## HfCo (Cmcm)
r2SCAN results
atomic volume: 15.8 Å³ per atom
experimental value: HfCo (Pm-3m): volume = 15.84 Å³/atom (diffraction)

## Eu1 Mn1 O1 S1 (P63mc)
HSE06 results
calculated direct band gap: 1.73 eV

## Ti3 Zn1 Zr1 (P-1)
r2SCAN results
electric field gradient Vzz at Zr: -3.95 ×10²¹ V/m²
Zr-site field-gradient asymmetry parameter: 0.22
Zr quadrupolar coupling magnitude: 16.8 MHz
highest NQR transition frequency for Zr: 5.00 MHz

## Fe1 K1 Mo2 O8 (P-3m1)
r²SCAN+U results
electric field gradient Vzz at K: -2.72 ×10²¹ V/m²
K-site field-gradient asymmetry parameter: 0.00
K quadrupolar coupling magnitude: 3.97 MHz
highest NQR transition frequency for K: 1.99 MHz
electric field gradient Vzz at Fe: -0.77 ×10²¹ V/m²
Fe-site field-gradient asymmetry parameter: 0.01

## Ag3 Ca1 Zn2 (Cmcm)
r2SCAN results
bandwidth of hyperbolic dispersion: 0.00 eV
mean interband ε″ (800–2500 nm): 40

## CmIr3P (I4mm)
r2SCAN results
interband imaginary permittivity ε″ at 3 eV: 17
interband imaginary permittivity ε″ at 5 eV: 8.4

## Ba1 In9 Mg3 (C2/m)
r2SCAN results
Bader partial charge averaged over Ba sites: 1.21 e
Bader partial charge averaged over Mg sites: 1.42 e
Bader partial charge averaged over In sites: -0.61 e

## Sr2TmNbO6 (Imm2)
r2SCAN results
Nb quadrupolar coupling magnitude: 2.86 MHz
highest NQR transition frequency for Nb: 0.475 MHz

## TaAt4 (C2/m)
r²SCAN+rVV10 results
electric field gradient Vzz at Ta: -5.54 ×10²¹ V/m²
Ta-site field-gradient asymmetry parameter: 0.75
Ta quadrupolar coupling magnitude: 425 MHz
highest NQR transition frequency for Ta: 85.6 MHz

## C1 Co1 Si2 W1 Y2 (Cm)
r2SCAN results
L*: 74
CIELAB a*: 2
CIE b*: 0.00
C*: 2

## CaNi5Sn3 (Cmcm)
r2SCAN results
450 nm reflectance: 44 %
550 nm reflectance: 49 %
633 nm reflectance: 55 %
650 nm reflectance: 55 %

## As4 Ni2 Pd2 Ti1 Zr2 (Pm)
r2SCAN results
enthalpy of formation: -0.82 eV atom⁻¹

## Mg1 Ni2 O3 (Immm)
r²SCAN+U results
separation of the two highest valence bands in the VBM spin channel: 0.00 eV

## Au1 S2 Sb2 (P21/m)
HSE06 results
bandgap calculated with spin–orbit coupling (SOC): 0.00 eV

## NaLiPd2F6 (R3)
r2SCAN results
Bader partial charge averaged over Na sites: 0.90 e
Bader partial charge averaged over Li sites: 0.93 e
Bader partial charge averaged over Pd sites: 1.29 e
Bader partial charge averaged over F sites: -0.74 e

## Ba2 O6 Rh1 Y1 (Fm-3m)
r2SCAN results
real permittivity ε′ at 633 nm: 2.3
imaginary part of the dielectric function at 633 nm: 6.1

## Al1 Ba1 Pd2 (R-3m)
r2SCAN results
electron occupation of the 5p subshell per barium atom: 6.0
DOS-weighted average of E − EF over occupied Ba 5p states: -13.80 eV
electron occupation of the 4d subshell per palladium atom: 9.5
DOS-weighted average of E − EF over occupied Pd 4d states: -3.13 eV
electron occupation of the 3p subshell per aluminum atom: 2.2
DOS-weighted average of E − EF over occupied Al 3p states: -2.75 eV

## Ti2NbPd8 (C2/m)
r2SCAN results
interband imaginary permittivity ε″ at 0.5 eV: 53
interband imaginary permittivity ε″ at 0.75 eV: 50
interband imaginary permittivity ε″ at 1 eV: 35
interband imaginary permittivity ε″ at 1.25 eV: 31
interband imaginary permittivity ε″ at 1.5 eV: 29
interband imaginary permittivity ε″ at 2 eV: 31

## Al1 Ca12 Cu6 (Im-3)
r2SCAN results
electric field gradient Vzz at Ca: 1.49 ×10²¹ V/m²
Ca-site field-gradient asymmetry parameter: 0.39
Ca quadrupolar coupling magnitude: 1.47 MHz
highest NQR transition frequency for Ca: 0.309 MHz
electric field gradient Vzz at Cu: 3.24 ×10²¹ V/m²
Cu-site field-gradient asymmetry parameter: 0.03

## Al1 F8 Hg2 Na1 (C2/m)
r2SCAN results
mean Bader basin volume V_Bader of Na: 8.8 Å3
mean Bader basin volume V_Bader of Hg: 18.5 Å3
mean Bader basin volume V_Bader of Al: 3.0 Å3
mean Bader basin volume V_Bader of F: 14.8 Å3

## monoclinic FeNbO4 (P2/c)
r²SCAN+U shifted to the HSE06 gap results
photon energy at which the direct absorption coefficient reaches 1 μm⁻¹: 3.67 eV
calculated onset–gap separation (E_onset − E_gap): 0.11 eV
photon energy at which the direct absorption coefficient reaches 10 μm⁻¹: 3.90 eV
direct contribution to the absorption coefficient at 589 nm: 0.00 per μm
ideal solar conversion efficiency of a 0.5 micron thick PV cell without phonon-assisted absorption: 0.6 %

## Ag1 Zr4 (I4/mmm)
r2SCAN results
shortest Zr–Ag bond length: 3.03 Å
nearest-neighbour spacing d(Zr–Zr): 3.16 Å

## C8H12O4 (P-1)
r²SCAN+rVV10 shifted to the HSE06 gap results
photon energy at which the direct absorption coefficient reaches 1 μm⁻¹: 5.23 eV
calculated onset–gap separation (E_onset − E_gap): 0.23 eV
photon energy at which the direct absorption coefficient reaches 10 μm⁻¹: 6.30 eV
direct contribution to the absorption coefficient at 589 nm: 0.00 per μm
ideal solar conversion efficiency of a 0.5 micron thick PV cell without phonon-assisted absorption: 0.0 %

## As3 Sb2 Sc6 Te1 (C2/m)
r2SCAN results
real permittivity ε′ at 633 nm: 7.9
imaginary part of the dielectric function at 633 nm: 12